Computed values

Q: What does optB86b-vdW give for Cu1 Rh1 Zr4 (Cmmm, #65) (same cell size and shape as Ti4RhCu)?
A: The theoretical band gap is 0.00 eV.

Q: What does DFT (r2SCAN) give for Zn4S2SeTe (R3m)?
A: The volume is 22.5 Å³ per atom.

Task: estimate the PET-OMAD-S+D3(BJ) (machine-learned potential) result for S2 Sb2 Te1 (Cm, #8).
Answer: highest zone-centre vibration of the computed cell 245.0 cm⁻¹

Q: What does rVV10 give for H2 Se3 Te1 Y2 (Pm, #6)?
A: The shear modulus (Hill average) is 12.69 GPa, the Young's modulus (Hill average) is 32.74 GPa, the highest zone-centre vibration of the computed cell is 2245 cm⁻¹, the energy of mixing from YHSe2 and YHTe2 in the P21/m structure is 26.26 meV/atom and the Poisson's ratio (Hill average) is 0.290.

Task: estimate the HISS result for Hg2 Mg1 Pb1 S4 (I-42m, #121).
Answer: elastic constant C13 49.71 GPa, elastic constant C33 60.28 GPa, elastic constant C44 5.73 GPa, Poisson's ratio (Hill average) 0.440, longitudinal speed of sound in a polycrystal 3.327 km/s and transverse speed of sound in a polycrystal 1.093 km/s

Q: What does DFT (LDA) give for ordered Ge0.5Sn0.5PbC (P3m1, #156)?
A: The density of states within about 0.2 eV of the Fermi level is 0.422 states/eV per atom.

Q: What does BLYP give for H1 P1 Ti1 (F-43m, #216) (remark: without LO-TO splitting)?
A: The highest zone-center phonon frequency is 380 cm⁻¹.

Task: estimate the AM05 result for ordered Co2NiAl2.5In0.5 (I4/mmm, #139).
Answer: theoretical band gap 0.00 eV

Task: estimate the LAK result for Mo1 N2 Zn1 (P6_3/mmc, #194).
Answer: mean electron effective mass 0.53 electron masses

Task: estimate the SCAN+rVV10 result for RbLiGeF6 (P312).
Answer: formation energy -3.00 eV per atom

Q: What does hybrid DFT (HSE06) give for ordered CdS0.25Se0.5Te0.25 (R3m, #160)?
A: The volume is 23.5 Å³ per atom.

Task: estimate the DFT (r2SCAN) result for B2 Ni2 Zr1 (I4/mmm, #139).
Answer: density of states within about 0.2 eV of the Fermi level 0.532 states/eV per atom, Drude plasma energy (mean over directions) 4.844 eV, Drude plasma energy (in the basal plane) 3.898 eV, Drude plasma energy (along c) 6.324 eV, resistivity times mean free path, ρλ (mean over directions) 9.909 10⁻¹⁶ Ω m² and resistivity times mean free path, ρλ (in the basal plane) 13.00 10⁻¹⁶ Ω m²

Task: estimate the MACE-MPA-0 (machine-learned potential) result for Al2PSb (R3m) (+0.75% uniaxial strain along [0001]).
Answer: energy relative to the unstrained cell 0.444 meV/atom and uniaxial stress, positive in tension 0.758 GPa

Q: What does DFT (PBEsol) give for Br2 Cl2 Cs2 Pt1 (Pmm2, #25)?
A: The shear modulus (Hill average) is 6.18 GPa, the Young's modulus (Hill average) is 15.48 GPa, the Poisson's ratio (Hill average) is 0.253, the longitudinal speed of sound in a polycrystal is 2.081 km/s and the transverse speed of sound in a polycrystal is 1.197 km/s.

Q: What does hybrid DFT (HSE06) give for Ca1 Ge1 N1 (P4/nmm, #129) (+1% axial strain in the [001] direction)?
A: The theoretical band gap is 0.00 eV.

Q: What does r2SCANh+SOC give for ordered ZnYCuAs1.5P0.5 (Cm, #8) (under biaxial strain of +1% in the (001) plane)?
A: The theoretical smallest direct gap is 0.650 eV, the energy relative to the unstrained cell is 1.624 meV/atom and the mean in-plane stress, positive in tension is 1.368 GPa.

Q: What does DFT (PBEsol) give for Li2LaBiSeS3 (Pm)?
A: The mean electron effective mass is 0.39 electron masses.

Task: estimate the DFT (LDA) result for At1 Cl2 Li3 (Imm2, #44) (under biaxial strain of -1.2% in the (001) plane).
Answer: theoretical smallest direct gap 2.992 eV

Task: estimate the DFT (PBEsol) result for ordered In0.6Al0.4P0.6As0.4 (R3m, #160).
Answer: transverse speed of sound in a polycrystal 2.795 km/s and elastic Debye temperature 320.2 K

Task: estimate the PET-OMAD-S (machine-learned potential) result for Ti2S (P63/mmc).
Answer: lowest optical phonon at the zone centre (negative if imaginary) 107.2 cm⁻¹

Q: What does SevenNet-0 (machine-learned potential) give for NiCu2 (C2/m)?
A: The lowest optical phonon at the zone centre (negative if imaginary) is 115.7 cm⁻¹.

Experimentally, RuAl (Pm-3m) has a volume of 13.39 Å³/atom (diffraction).
Q: What does WC give for RuAl (ruthenium aluminide) (Cmme, #67)?
A: The volume is 13.9 Å³ per atom.

Task: estimate the DFT (r2SCAN) result for Au1 In2 Pd1 (P-3m1, #164) (under biaxial strain of +1.5% in the (0001) plane).
Answer: volume 21.7 Å³ per atom

Q: What does PET-OMat-S (machine-learned potential) give for Al1 B2 N3 (I-4m2, #119) (under biaxial strain of +1% in the (001) plane)?
A: The mean lattice thermal conductivity at 300 K is 141.2 W/(m K), the lattice thermal conductivity across the c axis at 300 K is 165.1 W/(m K) and the mean lattice thermal conductivity at 300 K with a single isotope of each element is 150.6 W/(m K).